First-principles data

| formula | symmetry | system | observed | functional | V/N [Å³ per atom] |
|---|---|---|---|---|---|
| perovskite bismuth indate | Pna2_1 | - | volume = 13.99 Å³/atom (diffraction) | PET-OMAD-S (machine-learned potential) | 13.9 |
| YTiGe | I4/mmm | - | volume = 20.85 Å³/atom (diffraction) | GGA-PBEsol | 20.3 |
| ordered InP0.2As0.8 | R-3m | - | - | PET-OMAD-S (machine-learned potential) | 22.2 |
| In3AlP3As | P3m1 | - | - | GFN1-xTB (tight binding) | 25.3 |
| Ca4Sn3O10 | I4/mmm | - | - | rigid-ion Morse (force field) | 13.2 |
| InCuCo | I4mm | at 8 GPa | - | N12 | 13.1 |
| LiICl2 | P63/mmc | at 2 GPa | - | PET-OMAD-S (machine-learned potential) | 23.4 |
| CdAg2SiSeTe3 | Aem2 | Cm order with 42% unlike pairs | - | GGA-PBEsol | 29.1 |
| GaAlN2 | Cm | - | - | MACE-MPA-0 (machine-learned potential) | 11.2 |
| CuCoY4S2 | Amm2 | +1.5% biaxial strain in the (001) plane | - | SevenNet-0 (machine-learned potential) | 21.5 |
| AlTa12Si5C6 | P-62m | - | - | PET-OMAD-S (machine-learned potential) | 13.6 |
| Ni2ZrAs2 | I4/mmm | - | - | MS-PBEl | 14.8 |
| CoVGe | Pnma | -1% biaxial strain in the (100) plane | - | GGA-PBEsol | 12.3 |
| MgZrPd2 | Fm-3m | - | - | LAK | 18.2 |
| cesium lead tribromide (CsPbBr3) | R-3c | - | CsPbBr3 (Pnma): volume = 39.66 Å³/atom (293 K, diffraction) | mBEEF | 41.7 |
| Pd2S | P6_3/mmc | - | - | HSE | 15.7 |